DFT results

formula & symmetry & system & functional & remark & result & expt. \\
\hline
Sc2Co3Ga & P63/mmc & - & DFT-r2SCAN & - & shear modulus 56 GPa; Young's modulus 146 GPa & - \\
ordered Cd0.75Zn0.25O & No. 31 & nitrogen incorporated on the oxygen sublattice & the study of a defect (r2SCAN, against HSE06's band edges) & - & defect's formation energy in mid-gap, under the growth that favours it 3.10 eV & - \\
Y5Ge4Se14 & No. 12 & - & DFT-r2SCAN & - & net magnetic moment 0.00 μB/atom & - \\
TlTa2S4 & Pmc21 & - & DFT-r2SCAN & - & net magnetic moment 0.00 μB/atom & - \\
CaAl2ThO6 & Pmc21 & - & DFT-r2SCAN & - & density 6.64 g/cm³; energy above competing phases 35 meV/atom; cohesive energy 6.78 eV/atom & - \\
NaLiBi2O6 & P21/c & - & DFT-HSE06 & - & volume 12.4 Å³/atom & - \\
K2MgNb2O4F6 & Fmm2 & - & r2SCAN+rVV10 & - & net magnetic moment 0.00 μB/atom & - \\
Li3CuGa2Al2Ge8N16(11-1) & No. 1 & - & DFT-r2SCAN & may be polar & surface energy 1.82 J/m2 & - \\
Ag13Ta12N11 (silver tantalum nitride) & No. 164 & - & DFT-r2SCAN & - & density 12.83 g/cm³; energy above competing phases 49 meV/atom; cohesive energy 5.94 eV/atom; states at Fermi level 0.15 per eV per atom & - \\
Ba11Ca7B12N24 & No. 12 & - & r2SCAN+rVV10 & - & volume 16.7 Å³/atom & - \\
Au-Al-Pb compound Au2Al3Pb & No. 164 & - & DFT-PBEsol & - & density 9.17 g/cm³; energy above competing phases 45 meV/atom; states at Fermi level 0.34 per eV per atom & - \\
fergusonite LaNbO4(010) & No. 15 & - & r2SCAN+rVV10 & - & ionization energy 7.17 eV & - \\
VRe4B3 (vanadium rhenium boride) & No. 140 & (114)-oriented surface & DFT-PBEsol & - & surface energy 3.29 J/m2 & - \\
LiZnGeO2(BO3) & Pbam & - & DFT-r2SCAN & - & density 4.86 g/cm³; energy above competing phases 38 meV/atom; cohesive energy 5.14 eV/atom & - \\
AlF3 (aluminum fluoride) & No. 65 & - & DFT-r2SCAN & - & volume 13.8 Å³/atom & AlF3 (R-3c): volume 10.90 Å³/atom (diffraction) \\
TiSi2O6 & C2/c & - & DFT-HSE06 & - & energy above competing phases 39 meV/atom & - \\
NaCu3Ga2Nb2O12 & No. 201 & - & DFT-r2SCAN & - & density 5.92 g/cm³; energy above competing phases 44 meV/atom; cohesive energy 5.18 eV/atom & - \\
NaLi2Mg6Ga3Te12 & I-42m & - & the study of doping limits (r2SCAN+rVV10, against HSE06's band edges) & - & p-type doping limit above the valence-band top 1.07 eV; n-type doping limit below the conduction-band bottom 1.04 eV; lower doping limit 1.04 eV & - \\
Sc2SeS & R3m & - & DFT-r2SCAN & - & formation energy -1.98 eV/atom & - \\
Sr5ZrNb3Te6 (strontium zirconium niobium telluride) & No. 139 & - & DFT-PBEsol & - & formation energy -1.20 eV/atom & - \\
columbite MgNb2O6 & - & - & DFT-r2SCAN & - & formation energy -2.99 eV/atom & formation enthalpy -2576 kJ/mol (powder, DSC heat of reaction of MgO with Nb2O5) \\
CsRh4Zn2As2 (cesium rhodium zinc arsenide) & No. 123 & - & r2SCAN+rVV10 & - & bulk modulus 71 GPa & - \\
Y3AgSiSe7 & No. 173 & - & r2SCAN+rVV10, without spin-orbit coupling, at 300 K & - & density-of-states mass of the electrons 1.36 mₑ; density-of-states mass of the holes 1.59 mₑ & - \\
Ta3Ir12Ge2 (tantalum iridium germanide) & No. 11 & (001)-oriented surface & DFT-r2SCAN & - & surface energy 1.34 J/m2 & - \\
Ca2MgTe3 & C2/m & (10-1) surface & r2SCAN+rVV10 & - & surface energy 0.42 J/m2 & - \\
Mn-Pd compound MnPd4 & No. 87 & - & DFT-r2SCAN & - & shear modulus 53 GPa; Young's modulus 144 GPa & - \\
Ti-Co-Al compound Ti4Co9Al3 & No. 123 & - & DFT-r2SCAN & - & formation energy -0.48 eV/atom & - \\
Nb5B2HSe(001) & No. 140 & - & DFT-r2SCAN & - & surface energy 1.36 J/m2 & - \\
Sr4Ca6(O2)(PO4)6 & No. 147 & - & DFT-r2SCAN & - & hole self-trapping energy 1.68 eV; depth of the self-trapped hole's level 3.25 eV & - \\
LaNiO3 (lanthanum nickel oxide) & No. 11 & - & DFT-r2SCAN & - & formation energy -2.29 eV/atom & - \\
K8Ba7SnNb8S32 & Pm & - & HSEsol & - & density 3.33 g/cm³; energy above competing phases 30 meV/atom & - \\
ordered Ta0.25Nb0.75N & No. 187 & - & DFT-r2SCAN & - & Young's modulus 573 GPa & - \\